Simulation summary

formula	space group	case	method	calculated VBM–CBM gap [eV]	experimental value
HfOBr2	R3m	at 0.5 GPa	HSE03	3.22	-
ordered Ba0.5Sr0.5MgIn3	No. 21	(001) plane strained biaxially by -3%	TM	0.00	-
In4Al3As4P3	No. 160	P = 3 GPa	PBEsol	0.61	-
Ti2RuGe2	No. 127	-	HSE12	0.00	-
ZnGeAs2	P-4m2	-	PBEsol	0.00	ZnGeAs2 (chalcopyrite, I-42d): band gap = 1.15 eV (at Γ)
MgGeAl2In2O8	No. 8	-	HSE06	2.87	-
InAl7As7Bi	No. 8	-	evGW0@r2SCAN	1.36	-
orthorhombic magnesium silicon nitride	No. 33	P = 4 GPa	r²SCAN	5.00	MgSiN2 (Pna21) at ambient pressure: band gap = 5.6 eV (X-ray emission and absorption)
ordered Pd4Te0.5Se0.5	No. 5	-	HSE06	0.00	-
Y2TiLi6	P6/mmm	-	HISS	0.00	-
CaCdO2	No. 129	-	PBE0-1/3	3.89	Cd0.5Ca0.5O (alloy, Fm-3m): optical gap = 2.83 eV
FeCoPtPd	No. 47	at the lattice parameters of FeCoPtNi	LDA	0.00	-
LuInSe2	R3m	-	MGGAC	0.92	-
In6TeSe2S3	No. 156	-	HSE06+D3	0.75	-
BaMoSe3	No. 194	P = 3 GPa	PBEsol+DMFT	0.00	-
nickel phosphorus trisulfide (NiPS3)	No. 12	-	HSEsol	2.67	optical gap = 1.8 eV (roughly, the onset of absorption above weak d–d peaks, between 10 and 400 K, by spectroscopic ellipsometry, on a single crystal)